Computed values

1. ScTaSnAs (space group Pmmn): PET-OMAD-S (machine-learned potential) (remark: doubtful: it relaxed to a cell whose proportions differ from the given one's by over 8%) average volume per atom 20 Å³ per atom
2. ZrV3Si2Ge2 (space group Pm): DFT (PBEsol) average volume per atom 15 Å³ per atom
3. gamma-Nb4N3 (space group I4/mmm), -2.4% biaxial strain in the (001) plane: DFT (LDA) average volume per atom 11 Å³ per atom
4. GaLuO3 (space group R-3): r2SCAN+D4 average volume per atom 11 Å³ per atom
5. Sr2OTe (space group R-3m): PBE+D3(BJ) average volume per atom 26 Å³ per atom
6. NaCuH2O2 (space group Pccm): DFT (PBE) average volume per atom 10 Å³ per atom
7. W2Mo5CrN8 (space group Pm), uniaxial [010] strain of -1%: DFT (PBEsol) average volume per atom 10 Å³ per atom
8. ordered Zr0.25Ti0.75Se2 (space group P-4m2): MACE-MPA-0 (machine-learned potential) average volume per atom 25 Å³ per atom
9. ScIn3O6 (space group R32), ordering with R32 symmetry, 50% of pairs unlike: DFT (PBE) average volume per atom 13 Å³ per atom
10. ordered Ge0.5Si0.5O2 (space group P-421m): PET-MAD-S 1.6 (machine-learned potential) average volume per atom 9 Å³ per atom
11. ordered Cs0.5Na0.5Cl (space group R-3m): DFT (LDA) average volume per atom 29 Å³ per atom
12. Ta2HfSi6 (space group C222): DFT (PBE) average volume per atom 15 Å³ per atom
13. Al2AsSb (space group P-4m2): PET-OMat-S (machine-learned potential) average volume per atom 27 Å³ per atom
14. HfVSe4 (space group P2/m): PBE+D3(BJ) average volume per atom 21 Å³ per atom
15. rock-salt HfN (space group Fm-3m): DFT (PBE) average volume per atom 12 Å³ per atom [measured: volume 11.53 Å³/atom (diffraction)]
16. YScN2 (space group Fd-3m): PET-OMat-S (machine-learned potential) average volume per atom 13 Å³ per atom
17. ZnAl6SiN8 (space group Pm), (010) in-plane biaxial strain of -0.75%: DFT (PBE) average volume per atom 11 Å³ per atom
18. In3N2As (space group Imm2): DFT (PBEsol) average volume per atom 19 Å³ per atom
19. TiS2 (space group P-3m1): GFN1-xTB (tight binding) (remark: doubtful: it relaxed to a cell whose proportions differ from the given one's by over 8%) average volume per atom 17 Å³ per atom [measured: volume 19.14 Å³/atom (diffraction)]
20. HfWO5 (space group Pm): CHGNet 0.3.0 (machine-learned potential) average volume per atom 14 Å³ per atom
21. Ti5Nb2C3N4 (space group R3m), at 8 GPa: SevenNet-0 (machine-learned potential) average volume per atom 10 Å³ per atom
22. ordered ZrS0.5Se1.5 (space group P3m1): MACE-MPA-0+D3(BJ) (machine-learned potential) average volume per atom 24 Å³ per atom
23. MoSSe (space group P-3m1): rev-vdW-DF2 average volume per atom 20 Å³ per atom
24. Sc2AlN3 (space group C2/c), (100) in-plane biaxial strain of +1.5%: PET-MAD-S 1.6 (machine-learned potential) average volume per atom 11 Å³ per atom
25. LiRuF6 (space group R-3): DFT (PBE) average volume per atom 14 Å³ per atom
26. Ba5Ni2CrO10 (space group I4/mmm): PBE+U average volume per atom 16 Å³ per atom
27. Hf3Si3N8 (space group C2): DFT (PBE) average volume per atom 12 Å³ per atom
28. MnFePd6 (space group P4/mmm): MACE-MPA-0 (machine-learned potential) average volume per atom 15 Å³ per atom
29. SiWN2 (space group P3m1): PET-OMat-S (machine-learned potential) average volume per atom 11 Å³ per atom
30. NaAs (space group P212121), at 3 GPa: DFT (PBEsol) average volume per atom 22 Å³ per atom
31. Cd3BiNAs2 (space group P-6m2), at 3 GPa: DFT (LDA) average volume per atom 24 Å³ per atom
32. ordered PbTe0.5Se0.5 (space group Pmc21): rev-vdW-DF2 average volume per atom 32 Å³ per atom